Simulation summary

Task: estimate the GW (G₀W₀@PBE) result for 2H-MoTe2 (space group P63/mmc).
Answer: computed smallest valence-to-conduction band gap at the same k-point 1.415 eV
As measured, it has a smallest direct gap of 1.03 eV (room-temperature photoluminescence).

Task: estimate the HSE06 result for wurtzite ZnSe (space group P63mc).
Answer: computed smallest valence-to-conduction band gap at the same k-point 2.565 eV
When ZnSe (P63mc) is measured, the band gap is 2.83 eV (wurtzite, 300 K, direct).

Task: estimate the HSE06@PBE result for a free-standing 2D crystal of BiSb3Se3Te3 (uniaxial ΔL/L_0 = +1% along the in-plane direction orthogonal to a shortest lattice vector).
Answer: computed smallest valence-to-conduction band gap at the same k-point 1.482 eV

Task: estimate the LDA result for GaIn2N3 (space group No. 156) (remark: doubtful: the gap is so narrow that the bands may be crossed or inverted).
Answer: computed smallest valence-to-conduction band gap at the same k-point 0.023 eV

Q: What does HSE06@PBE give for InGaAsP (space group Cm) (-3% biaxial strain in the (010) plane, other dimensions held)?
A: The computed smallest valence-to-conduction band gap at the same k-point is 1.086 eV.

Q: What does PBE0 give for Ba2ZrTiO6 (space group No. 25)?
A: The computed smallest valence-to-conduction band gap at the same k-point is 4.514 eV.

Q: What does LDA give for GaAl2BAs4 (space group Cm) (+2.4% uniaxial strain along [100])?
A: The computed smallest valence-to-conduction band gap at the same k-point is 0.296 eV.

Task: estimate the PBE0@PBE result for SrBiO2I (space group No. 63) ((010) plane strained biaxially by +1%, remaining dimensions unchanged).
Answer: computed smallest valence-to-conduction band gap at the same k-point 4.923 eV

Q: What does PBEsol give for CuSbOS (space group No. 160) (2 GPa)?
A: The computed smallest valence-to-conduction band gap at the same k-point is 1.445 eV.

Task: estimate the HSE06@PBE result for Mg5ZnO6 (space group No. 12) (ε_[100] = -3.6%, uniaxial).
Answer: computed smallest valence-to-conduction band gap at the same k-point 5.884 eV

Q: What does PBEsol give for magnesium oxide (space group No. 136)?
A: The computed smallest valence-to-conduction band gap at the same k-point is 3.381 eV.
In the lab, MgO (Fm-3m) shows a band gap of 7.6 eV.

Q: What does GW (G₀W₀@PBE) give for LaCuOS (space group P4/nmm) (+2% biaxial strain in the (001) plane)?
A: The computed smallest valence-to-conduction band gap at the same k-point is 2.696 eV.
As measured, unstrained LaCuOS (ZrCuSiAs type, P4/nmm) has a band gap of 3.1 eV (direct).

Task: estimate the PBE result for Sc3AlN4 (space group Pm) (-3% biaxial strain in the (010) plane).
Answer: computed smallest valence-to-conduction band gap at the same k-point 1.437 eV

Q: What does GW (G₀W₀@PBE) give for SrMgBr4 (space group No. 123)?
A: The computed smallest valence-to-conduction band gap at the same k-point is 3.877 eV.

Task: estimate the optB88-vdW result for a free-standing 2D crystal of tin diselenide (in the ZrSe2 lattice).
Answer: computed smallest valence-to-conduction band gap at the same k-point 1.044 eV

Task: estimate the GW (G₀W₀@PBE) result for cubic perovskite rubidium zinc fluoride.
Answer: computed smallest valence-to-conduction band gap at the same k-point 8.600 eV

Q: What does r2SCAN give for Ga4PAs3 (space group No. 38) ((001) plane strained biaxially by +3%, remaining dimensions unchanged)?
A: The computed smallest valence-to-conduction band gap at the same k-point is 0.666 eV.
As measured, Ga4PAs3 (alloy, F-43m) has a band gap of 1.72 eV (film, photoluminescence).

Q: What does PBE0@PBE give for Mg4SSe2Te (space group No. 25)?
A: The computed smallest valence-to-conduction band gap at the same k-point is 3.512 eV.

Q: What does PBE+D3(BJ) give for copper antimony diselenide (space group No. 62) (in the CuSbS2 lattice) (remark: doubtful: the gap is so narrow that the bands may be crossed or inverted)?
A: The computed smallest valence-to-conduction band gap at the same k-point is 1.030 eV.

Q: What does HSEsol give for La4CdOS6 (space group P63mc)?
A: The computed smallest valence-to-conduction band gap at the same k-point is 3.311 eV.

Q: What does optB88-vdW give for CdMg5Te6 (space group No. 5)?
A: The computed smallest valence-to-conduction band gap at the same k-point is 1.246 eV.

Task: estimate the GLLB-SC result for a free-standing 2D crystal of hafnium diselenide (strained +2% along both in-plane axes).
Answer: computed smallest valence-to-conduction band gap at the same k-point 2.413 eV

Task: estimate the GW (G₀W₀@PBE) result for Mo2SSe2Te (space group No. 156) (ε_biax = -1.5% in the (0001) plane) (remark: doubtful).
Answer: computed smallest valence-to-conduction band gap at the same k-point 1.280 eV

Task: estimate the PBE0 result for Ti2Pt2GeSi (space group R3m) (-1% biaxial strain in the (11-20) plane).
Answer: computed smallest valence-to-conduction band gap at the same k-point 2.683 eV